DFT results

| crystal | space group | system | method | remark | result | experimental value |
|---|---|---|---|---|---|---|
| RuYLa2Ba | P4/mmm, #123 | - | MACE-MPA-0 (machine-learned potential) | without LO-TO splitting | highest optical phonon frequency at Γ 145 cm⁻¹ | - |
| MgRaSbH | P3m1, #156 | - | DFT-HSE06 | - | calculated minimum direct energy gap 2.657 eV | - |
| SnHgAg2S3Se | Cm, #8 | uniaxially strained by -2% along [010] | DFT-HSE06 | - | atomic volume 26 Å^3/atom | - |
| As2O3 | Pnma, #62 | - | r2SCAN+D3(BJ) | without LO-TO splitting | highest optical phonon frequency at Γ 726 cm⁻¹ | As2O3 (P21/c): highest zone-centre phonon = 814 cm⁻¹ (Raman) |